DFT results

When the (110) facet of orthorhombic CuPt3Mn [Cmcm, orthorhombic] (7.6 Å thin film) is calculated with r2SCAN (remark: not the ground state), the calculated energy band gap is 0.00 eV.

When tetragonal Ni8TiHf [P4/m, tetragonal] is calculated with HSE06, the calculated energy band gap is 0.00 eV.

When rhombohedral caesium hexafluorobromate [R-3m, rhombohedral] is calculated with vdW-DF, the calculated energy band gap is 4.15 eV.

We ran HSE06 on the (110) facet of tetragonal CuZr2Hf [P4/mmm, tetragonal] (11.1 Å thin film) and found that its calculated energy band gap is 0.00 eV.

We ran HSE06 on monoclinic Rh10SiGe5 [Pm, monoclinic] and found that its calculated energy band gap is 0.00 eV.

We ran PBEsol on the (001) facet of m-zirconium dioxide (7.8 Å thin film) and found that its calculated energy band gap is 3.85 eV. When bulk ZrO2 (P21/c) is measured, the band gap is 5.5 eV.

We ran BEEF-vdW on the (001) facet of orthorhombic MoTa [Pmmm, orthorhombic] (11.4 Å thin film) and found that its calculated energy band gap is 0.00 eV.

When the (10-11) surface of KTaO3 [R-3] (13.6 Å film) is calculated with PBEsol, the calculated energy band gap is 4.37 eV. As measured, bulk KTaO3 (perovskite, cubic, Pm-3m) has a band gap of 3.62 eV (286 K, second of two analyses, Faraday effect).

We ran HSE06 on the (11-20) facet of hexagonal ZnCuLa2Si2 [P-6m2, hexagonal] (4.2 Å thin film) and found that its calculated energy band gap is 0.00 eV.

We ran HSE06 on the (100) facet of tetragonal InK3Br4 [I4/mmm, tetragonal] (16.3 Å thin film) and found that its calculated energy band gap is 3.32 eV.

When orthorhombic Al3InSbAs3 [Pmm2, orthorhombic] is calculated with HSE06, the calculated energy band gap is 1.49 eV.

When the (110) facet of monoclinic CuNiPdLa2 [P21/m, monoclinic] (14.1 Å thin film) is calculated with HSE06, the calculated energy band gap is 0.00 eV.